{"compound": "ZnO", "system": "-2.25% biaxial strain in the (10-10) plane, other dimensions held", "method": "r2SCAN", "mean distance to the nearest neighbour [Å]": 1.939, "shortest distance from Zn to its first shell of neighbours [Å]": 1.939, "longest distance from Zn to its first shell of neighbours [Å]": 1.951}
{"compound": "SnAg4Mg", "space_group": "F-43m", "system": "on the lattice of MgCu4Sn", "method": "PBEsol", "lowest optical phonon at the zone centre (negative if imaginary) [cm⁻¹]": -108.2}
{"compound": "Ga2Cd2CaN4", "space_group": "Cm", "system": "on the lattice of CaMg2Ga2N4", "method": "r2SCAN", "remark": "without LO-TO splitting", "top optical phonon [cm⁻¹]": 798}
{"compound": "Zr3TaC2N2", "space_group": "Cmmm", "method": "PET-OMAD-S (machine-learned potential)", "shear modulus (Hill average) [GPa]": 145.1, "Young's modulus (Hill average) [GPa]": 363.7, "Poisson's ratio (Hill average)": 0.253, "longitudinal speed of sound in a polycrystal [km/s]": 7.012, "transverse speed of sound in a polycrystal [km/s]": 4.030, "elastic Debye temperature [K]": 585.8}
{"compound": "Ca3N2", "space_group": "P-3m1", "system": "-2.4% biaxial strain in the (10-10) plane", "method": "PBEsol", "energy relative to the unstrained cell [meV/atom]": 2.641, "mean in-plane stress, positive in tension [GPa]": -0.980}
{"compound": "AlNiPt2Co2", "space_group": "P4mm", "method": "TPSS", "net moment [μB per atom]": 0.55}
{"compound": "PtV3N", "space_group": "Pm-3m", "method": "PET-OMAD-S (machine-learned potential)", "bulk modulus [GPa]": 248}
{"compound": "ScGeIO6", "space_group": "P312", "system": "on the lattice of ScPbIO6", "method": "r2SCAN", "calculated band gap [eV]": 2.28}
{"compound": "Pt2Al3", "space_group": "I4/mmm", "method": "BEEF-vdW", "resistivity times mean free path, ρλ (along c) [10⁻¹⁶ Ω m²]": 56.73}
{"compound": "TaWTi2C4", "space_group": "Pmm2", "method": "r2SCAN", "density [g/cm³]": 9.686, "mean distance to the nearest neighbour [Å]": 2.192, "lattice constant a [Å]": 2.995, "lattice constant b [Å]": 5.581, "lattice constant c [Å]": 5.217, "mean distance from the Ti site to its 6 nearest neighbours [Å]": 2.245}
{"compound": "SnInSb", "space_group": "P63mc", "method": "PBEsol", "remark": "without LO-TO splitting", "top optical phonon [cm⁻¹]": 133}
{"compound": "K2TeBr4I2", "space_group": "I4/mmm", "method": "LDA", "hole mass (harmonic mean over directions) [m_e]": 1.156, "highest zone-centre vibration of the computed cell [cm⁻¹]": 204.1}
{"compound": "Y2SrO4", "space_group": "Cmcm", "method": "LDA", "remark": "doubtful: it includes the strain energy of another functional's geometry", "energy of formation [eV per atom]": -3.72}
{"compound": "Ca2Cu4Te3Se", "space_group": "Cm", "system": "at 3 GPa", "method": "HSE06", "volume [Å³ per atom]": 22.0}
{"compound": "HfRuSn", "space_group": "F-43m", "method": "PBEsol", "density of states within about 0.2 eV of the Fermi level [states/eV per atom]": 1.439, "mean Fermi velocity [10⁵ m/s]": 2.888, "Drude plasma energy (mean over directions) [eV]": 4.452, "resistivity times mean free path, ρλ (mean over directions) [10⁻¹⁶ Ω m²]": 8.735}
{"compound": "MgCsP", "space_group": "P4/nmm", "method": "SCAN", "calculated band gap [eV]": 1.66}
{"compound": "Li6Br2ICl3", "space_group": "P1", "method": "r2SCAN", "mean electron mass [electron masses]": 0.45}
{"compound": "Ni8MoCr", "space_group": "P4/m", "method": "HSE06", "remark": "without LO-TO splitting", "top optical phonon [cm⁻¹]": 281}
{"compound": "Ni4LaGe", "space_group": "Cmmm", "method": "r2SCAN+rVV10", "volume [Å³ per atom]": 14.4}
{"compound": "AuAg3TeSe", "space_group": "R3", "system": "+1.6% biaxial strain in the (0001) plane, other dimensions held", "method": "PET-MAD-S 1.6 (machine-learned potential)", "energy relative to the unstrained cell [meV/atom]": 2.935, "mean in-plane stress, positive in tension [GPa]": 1.156}
{"compound": "Nb2BSb", "space_group": "P63/mmc", "system": "on the lattice of Nb2BAs", "method": "LDA", "calculated band gap [eV]": 0.00}
{"compound": "TiAgNaF6", "space_group": "P312", "method": "PBEsol", "remark": "doubtful", "hole mass (harmonic mean over directions) [m_e]": 8.351}
{"compound": "TiRh2Al3", "space_group": "P4/mmm", "system": "-0.75% biaxial strain in the (001) plane", "method": "PBEsol", "density of states within about 0.2 eV of the Fermi level [states/eV per atom]": 0.415, "energy relative to the unstrained cell [meV/atom]": 0.943, "mean in-plane stress, positive in tension [GPa]": -1.429}
{"compound": "SnAlCuS4", "space_group": "I-4", "method": "MACE-MPA-0 (machine-learned potential)", "lowest optical phonon at the zone centre (negative if imaginary) [cm⁻¹]": 82.14}
{"compound": "Bi7SbO12", "space_group": "P1", "method": "r2SCAN", "density [g/cm³]": 8.168, "mean distance to the nearest neighbour [Å]": 2.089, "lattice constant a [Å]": 5.111, "lattice constant b [Å]": 5.582, "lattice constant c [Å]": 12.66, "mean distance from Bi to its 5 nearest neighbours [Å]": 2.301}
{"compound": "AlRuMg", "space_group": "Pmmm", "method": "optB86b-vdW", "density of states within about 0.4 eV of the Fermi level [states/eV per atom]": 0.513, "spin polarisation near the Fermi level [%]": -2.60, "largest spin moment on one atom [μB]": 0.225}
{"compound": "Si2C3", "space_group": "I-4m2", "system": "at 2.5 GPa", "method": "GFN1-xTB (tight binding)", "volume [Å³ per atom]": 9.9}
{"compound": "RuLaBa2O6", "space_group": "P-1", "system": "-0.5% biaxial strain in the (100) plane", "experiment": "unstrained RuLaBa2O6 (P-1): volume 15.59 Å³/atom (diffraction)", "method": "r2SCAN+rVV10", "remark": "not the ground state", "volume [Å³ per atom]": 15.5}
{"compound": "In5NAs4", "space_group": "Imm2", "method": "AM05", "density of states within about 0.4 eV of the Fermi level [states/eV per atom]": 0.062}
{"compound": "FeNaS3", "space_group": "R-3", "system": "-1% biaxial strain in the (0001) plane", "method": "PET-MAD-S 1.6 (machine-learned potential)", "remark": "doubtful: it relaxed to a cell whose proportions differ from the given one's by over 8%", "lowest optical phonon at the zone centre (negative if imaginary) [cm⁻¹]": 52.74}
{"compound": "Au3Rh2", "space_group": "I4/mmm", "method": "PBEsol", "remark": "doubtful: two programs disagree under PBEsol", "net moment [μB per atom]": 0.22}
{"compound": "SnSi6C", "space_group": "Pm", "method": "SOGGA", "calculated band gap [eV]": 0.00}